According to PBEsol, Al$_{3}$Sc$_{2}$Zr$_{2}$ [P6/mmm] has an average DOS within approximately ±0.2 eV of the Fermi level of 0.818 states/eV per atom.

At the optB88-vdW level, a 2D sheet of cobaltous bromide (uniaxial strain of +2.4% parallel to the shortest primitive vector) shows an average DOS within approximately ±0.2 eV of the Fermi level of 0.770 states/eV per atom, a spin polarization near the Fermi level of -53.00 % and a highest spin moment of any atom of 2.386 μB.

According to r2SCAN, orthorhombic CuTaTe₃ [#38] has an average DOS within approximately ±0.2 eV of the Fermi level of 0.559 states/eV per atom.

At the PBE level, CoGe$_{4}$Ni$_{2}$Pd [Pm] (at the lattice parameters of PtPdNi$_{2}$Ge$_{4}$) (remark: doubtful: the average over energy may be far from the value at the Fermi level itself, and can even change the other way) shows an average DOS within approximately ±0.2 eV of the Fermi level of 0.370 states/eV per atom.

According to PBEsol, a 2D sheet of MoTaTe$_{4}$ has an average DOS within approximately ±0.2 eV of the Fermi level of 0.329 states/eV per atom.

At the LDA level, Bi$_{2}$CaMn [P4/nmm] shows an average DOS within approximately ±0.2 eV of the Fermi level of 0.298 states/eV per atom and a highest spin moment of any atom of 4.124 μB. Experiment gives Bi2CaMn (P4/nmm) an ordered moment of 3.73 μB (for Mn, 10 K, neutron powder diffraction).

At the AM05 level, CHfNTi [P4/mmm] (+2% biaxial strain in (001), no Poisson relaxation) shows an average DOS within approximately ±0.2 eV of the Fermi level of 0.289 states/eV per atom and an average Fermi velocity of 6.773 10⁵ m/s.

At the PBEsol level, Ag$_{3}$Cu$_{3}$Sn$_{2}$ [Pm] shows an average DOS within approximately ±0.2 eV of the Fermi level of 0.288 states/eV per atom.

At the revPBE+D3(BJ) level, α-lanthanum carbide (at 4 GPa) shows an average DOS within approximately ±0.2 eV of the Fermi level of 0.330 states/eV per atom and an average Fermi velocity of 7.400 10⁵ m/s.

According to LDA (VWN), L10 MnGa [P4/mmm] has an average DOS within approximately ±0.2 eV of the Fermi level of 0.514 states/eV per atom, an average Fermi velocity of 4.736 10⁵ m/s, a spin polarization near the Fermi level of -28.77 % and a highest spin moment of any atom of 2.426 μB.

At the rev-vdW-DF2 level, tetratin triphosphide [R$\bar{3}$m] (+0.75% axial strain in the [11$\bar{2}$0] direction) shows an average DOS within approximately ±0.2 eV of the Fermi level of 0.315 states/eV per atom, a strain-induced change in total energy of 0.391 meV atom⁻¹ and a σ (uniaxial, tension positive) of 0.617 GPa.

At the AM05 level, SnGe [F-43m] (remark: doubtful) shows an average DOS within approximately ±0.2 eV of the Fermi level of 0.038 states/eV per atom.

At the revPBE level, LaMn$_{2}$Si$_{2}$ [I4/mmm] shows an average DOS within approximately ±0.2 eV of the Fermi level of 0.586 states/eV per atom, a spin polarization near the Fermi level of -6.92 % and a highest spin moment of any atom of 1.877 μB. Experimentally, it has an ordered moment of 2.4 μB (for Mn, roughly, the total moment in a canted structure, at 2 K, by neutron diffraction).

According to PBEsol, HfZrSiGe [Pm] (-2% biaxial strain in the (001) plane) has an average DOS within approximately ±0.2 eV of the Fermi level of 0.296 states/eV per atom, a strain-induced change in total energy of 11.44 meV atom⁻¹ and an average in-plane stress (tensile positive) of -5.290 GPa.

At the PBE level, ReRu$_{2}$Si$_{2}$Y [Cmmm] (-2% axial strain in the [100] direction) (remark: doubtful) shows an average DOS within approximately ±0.2 eV of the Fermi level of 0.856 states/eV per atom.

According to PBEsol, FeMnNi$_{4}$Pt$_{2}$ [C2/m] (+0.75% axial strain in the [001] direction) has an average DOS within approximately ±0.2 eV of the Fermi level of 0.736 states/eV per atom, a spin polarization near the Fermi level of -39.24 % and a highest spin moment of any atom of 3.403 μB.